crystal; space group; system; theory; atomic volume [Å3/atom]; lab value
InS; I4/mmm; at 1 GPa; r2SCAN; 22; InS (Pnnm) at ambient pressure: volume 23.29 Å³/atom (diffraction)